Within PBE, TaSiC2 (P3m1) (+1% biaxial strain in the (10-10) plane) is found to have a volume per atom of 13 A^3/atom.
In₆P₅N (#157) was studied in r²SCAN, where its calculated smallest direct gap equals 0.350 eV.
Within PBE, HfTi₃S₈ (#121) is found to have a calculated band gap of 0.3 eV.
Measurements on Si3N4 (P63/m) at ambient pressure find a volume of 10.39 Å³/atom (150 K, diffraction). beta-silicon nitride (#176) (pressurized to 4 GPa) was studied in PET-OMat-S (machine-learned potential), where its volume per atom equals 10 A^3/atom.
Within r²SCAN, Al₅P₂As₃ (#160) is found to have a volume per atom of 22 A^3/atom.
Experiment gives Ag2SO4 (Fddd) a volume of 13.40 Å³/atom (diffraction). Within r²SCAN, orthorhombic Ag2SO4 (Fddd) is found to have a volume per atom of 14 A^3/atom.
WMoSe₃Te (#156) was studied in PET-MAD-S 1.6 (machine-learned potential) (remark: doubtful: it includes the strain energy of another functional's geometry), where its E_form equals -0.5 eV per atom.
SnMoSe₄ (#187) (lattice parameters set to SnMoS₄ values) was studied in r²SCAN, where its electronic DOS in a window of about ±0.2 eV centered on the Fermi energy equals 0.322 states/eV per atom.
Experiment gives Fe4N (P-43m) a volume of 10.89 Å³/atom (diffraction). Fe4N (Pm-3m) was studied in PBE (remark: doubtful), where its volume per atom equals 11 A^3/atom.
Within HSE06@PBE, HfSn₃S₈ (#166) is found to have a calculated smallest direct gap of 1.604 eV.
In experiments on HgCl (I4/mmm), the band gap is 3.5 eV. Within rev-vdW-DF2, mercurous chloride (#139) is found to have a calculated band gap of 2.1 eV.
Experiment gives V (Im-3m) at ambient pressure a melting point of 1890 °C (rounded to nearest 10 C). V (Im-3m) (at 7.5 GPa) was studied in PBEsol, where its electronic DOS in a window of about ±0.2 eV centered on the Fermi energy equals 1.647 states/eV per atom, its mean carrier speed at the Fermi energy equals 4.258 10⁵ m/s and its Tm equals 2426 K.
Within HSEsol, GeSi₁₅ (#38) is found to have a calculated smallest direct gap of 1.193 eV.
gallium-I ((001)-plane biaxial strain: -1.2%) was studied in PBEsol, where its lowest q = 0 optical phonon frequency ν_opt (minus sign if imaginary) equals 81.11 cm⁻¹.
InAlN₂ (#122) ((001)-plane biaxial strain: +3.6%) was studied in MACE-MPA-0+D3(BJ) (machine-learned potential), where its volume per atom equals 13 A^3/atom.
Within r²SCAN, PbGeSi₄N₈ (#6) is found to have a direction-averaged hole mass mh (harmonic mean) of 1.500 m₀.